DFT results

Compound & Space group & Case & experiment & Theory & Remark & Result \\
\hline
MnRuBi4 & P2/m & - & - & PBEsol+SOC & not the ground state & DOS within ~0.2 eV of E$_F$ 0.621 states/eV per atom; maximum site-projected spin moment 2.716 Bohr magnetons; maximum on-site orbital magnetic moment (absolute value) 0.083 Bohr magnetons \\
Ta2V2CN & P3m1 & on the lattice of Ta2Nb2CN & - & r²SCAN & - & DOS within ~0.2 eV of E$_F$ 0.551 states/eV per atom; Drude plasma energy ħω_p averaged over directions 3.773 eV; in-plane Drude plasma frequency 3.728 eV; Drude plasma frequency for light polarized along c 3.860 eV; orientation-averaged ρλ product 13.59 10⁻¹⁶ Ω m²; in-plane ρ$_0$ × λ (⊥ c) 13.17 10⁻¹⁶ Ω m² \\
Zr$_2$N & P4$_2$/mnm, no. 136 & with the lattice vectors of Ti$_2$N & - & HSE & - & DOS within ~0.2 eV of E$_F$ 0.418 states/eV per atom \\
Sn$_3$PtBa & I4mm, no. 107 & - & - & OFR2 & - & DOS within ~0.2 eV of E$_F$ 0.342 states/eV per atom \\
AgRh & Pm-3m, no. 221 & - & - & MS-PBEl & - & DOS within ~0.2 eV of E$_F$ 0.885 states/eV per atom; mean Fermi velocity ⟨v$_F$⟩ 4.204 10⁵ m/s; spin polarization ratio near the Fermi energy -69.10 %; maximum site-projected spin moment 1.075 Bohr magnetons \\
CuLi$_5$ & P4/mmm, no. 123 & - & - & WC & - & DOS within ~0.2 eV of E$_F$ 0.430 states/eV per atom \\
Co$_2$RuScC & P4/mmm, no. 123 & - & - & PBEsol+SOC & - & DOS within ~0.2 eV of E$_F$ 0.429 states/eV per atom; maximum site-projected spin moment 0.532 Bohr magnetons; maximum on-site orbital magnetic moment (absolute value) 0.008 Bohr magnetons \\
In$_2$AuCu & P4/mmm, no. 123 & at a pressure of 10 GPa & - & WC & - & DOS within ~0.2 eV of E$_F$ 0.286 states/eV per atom \\
PbCd$_3$Se$_4$ & Pmmm, no. 47 & - & - & AM05 & - & DOS within ~0.2 eV of E$_F$ 0.126 states/eV per atom \\
TaYN$_2$ & P6$_3$/mmc, no. 194 & with the lattice vectors of ScTaN$_2$ & - & GGA-PBEsol & - & DOS within ~0.2 eV of E$_F$ 0.036 states/eV per atom \\
Ru7Al2 & P-3m1 & on the lattice of Fe7Al2 & - & OFR2 & - & DOS within ~0.2 eV of E$_F$ 0.703 states/eV per atom; spin polarization ratio near the Fermi energy -16.12 %; maximum site-projected spin moment 0.771 Bohr magnetons \\
Al$_3$Pt$_4$La & R-3m, no. 166 & (11-20) in-plane biaxial strain of +2.25%, no out-of-plane cell relaxation & - & optB88-vdW & - & DOS within ~0.2 eV of E$_F$ 0.281 states/eV per atom \\
SrPt2GeAl & I-4m2 & - & - & r²SCAN & - & DOS within ~0.2 eV of E$_F$ 0.440 states/eV per atom; Drude plasma energy ħω_p averaged over directions 5.522 eV; in-plane Drude plasma frequency 6.343 eV; Drude plasma frequency for light polarized along c 3.316 eV; orientation-averaged ρλ product 12.13 10⁻¹⁶ Ω m²; in-plane ρ$_0$ × λ (⊥ c) 9.187 10⁻¹⁶ Ω m² \\
PdIn & Pm-3m & -2% biaxial strain in the (111) plane & - & r²SCAN+rVV10 & - & DOS within ~0.2 eV of E$_F$ 0.302 states/eV per atom; mean Fermi velocity ⟨v$_F$⟩ 11.40 10⁵ m/s; ΔE vs. the undeformed cell 10.21 meV/atom; half-trace of the in-plane stress tensor (compression negative) -5.057 GPa \\
TiFeNiAl & F-43m & - & - & LAK & - & DOS within ~0.2 eV of E$_F$ 0.333 states/eV per atom; mean Fermi velocity ⟨v$_F$⟩ 3.902 10⁵ m/s; spin polarization ratio near the Fermi energy 96.28 %; maximum site-projected spin moment 1.262 Bohr magnetons \\
TiCuAl & Imma & - & - & BEEF-vdW & - & DOS within ~0.2 eV of E$_F$ 0.727 states/eV per atom; spin polarization ratio near the Fermi energy -9.19 %; maximum site-projected spin moment 0.777 Bohr magnetons \\
Co$_3$Hf & Pm-3m, no. 221 & with the lattice vectors of HfIr$_3$ & - & HSE & - & DOS within ~0.2 eV of E$_F$ 0.330 states/eV per atom; spin polarization ratio near the Fermi energy 99.96 %; maximum site-projected spin moment 1.863 Bohr magnetons \\
WMoSi2C4 & P3m1 & - & - & OFR2 & - & DOS within ~0.2 eV of E$_F$ 0.390 states/eV per atom \\
Sr3CaZn2 & P4/mmm & - & - & DFT-LDA & - & DOS within ~0.2 eV of E$_F$ 0.785 states/eV per atom \\
Al$_3$Ru & Cmcm, no. 63 & with the lattice vectors of NiAl$_3$ & - & DFT-LDA & - & DOS within ~0.2 eV of E$_F$ 0.379 states/eV per atom \\
Rb₂NaCaF₆ & Fm3̄m & P = 9 GPa & - & GGA-PBEsol & doubtful: a missing or small moment may come from starting with too little spin, or none & DOS within ~0.2 eV of E$_F$ 1.770 states/eV per atom \\
GaPtSr & P6$_3$/mmc, no. 194 & - & - & HSE & - & DOS within ~0.2 eV of E$_F$ 0.489 states/eV per atom \\
Zr4RhCu & Cmmm & - & - & HSE & - & DOS within ~0.2 eV of E$_F$ 0.438 states/eV per atom; G$_{VRH}$ 54.82 GPa; Hill-averaged Young's modulus 144.2 GPa; Poisson's ratio (Voigt–Reuss–Hill average) 0.315; speed of sound (longitudinal, polycrystalline) 5.155 km s⁻¹; isotropic aggregate V$_S$ 2.679 km s⁻¹ \\
PdPt$_8$ & I4/mmm, no. 139 & - & - & r²SCAN+D3(BJ)-ATM+SOC & - & DOS within ~0.2 eV of E$_F$ 1.613 states/eV per atom \\
SnAuSb$_2$ & Cmmm, no. 65 & at a pressure of 1 GPa & - & TM & - & DOS within ~0.2 eV of E$_F$ 0.438 states/eV per atom; mean Fermi velocity ⟨v$_F$⟩ 9.439 10⁵ m/s \\
SnNiCu$_2$ & P4/mmm, no. 123 & - & - & GGA-PBEsol & - & DOS within ~0.2 eV of E$_F$ 0.438 states/eV per atom; mean Fermi velocity ⟨v$_F$⟩ 7.043 10⁵ m/s; G$_{VRH}$ 54.57 GPa; Hill-averaged Young's modulus 146.3 GPa; elastic tensor component C$_{11}$ 201.5 GPa; elastic tensor component C$_{12}$ 142.1 GPa \\
PdTiGe & P-62m, no. 189 & ε$_{biax}$ = +2.4% in the (0001) plane & - & DFT-LDA & - & DOS within ~0.2 eV of E$_F$ 0.441 states/eV per atom; ΔE vs. the undeformed cell 7.997 meV/atom; half-trace of the in-plane stress tensor (compression negative) 3.525 GPa \\
GaCuAg$_4$As & P4/mmm, no. 123 & - & - & GGA-PBEsol & - & DOS within ~0.2 eV of E$_F$ 0.334 states/eV per atom; G$_{VRH}$ 21.38 GPa; Hill-averaged Young's modulus 59.97 GPa; elastic tensor component C$_{11}$ 130.2 GPa; elastic tensor component C$_{12}$ 75.83 GPa; elastic tensor component C$_{13}$ 100.2 GPa \\
PdIn2 & Fm-3m & - & - & LDA (VWN) & - & DOS within ~0.2 eV of E$_F$ 0.385 states/eV per atom; mean Fermi velocity ⟨v$_F$⟩ 11.33 10⁵ m/s \\
D019 Co$_3$W & - & ε$_{biax}$ = -1% in the (0001) plane & - & PBEsol+SOC & - & DOS within ~0.2 eV of E$_F$ 0.797 states/eV per atom; maximum site-projected spin moment 0.322 Bohr magnetons; maximum on-site orbital magnetic moment (absolute value) 0.012 Bohr magnetons \\
La2Fe2O3S2 & I4/mmm & - & ordered moment = 3.3 μB (anti-Sr2MnO2Mn2Sb2 type, tetragonal, for Fe, 1.8 K, neutron powder diffraction) & mBEEF & - & DOS within ~0.2 eV of E$_F$ 0.239 states/eV per atom; spin polarization ratio near the Fermi energy -99.89 %; maximum site-projected spin moment 3.564 Bohr magnetons \\
HfLi3CuZn & R3m & - & - & DFT-LDA & - & DOS within ~0.2 eV of E$_F$ 0.255 states/eV per atom \\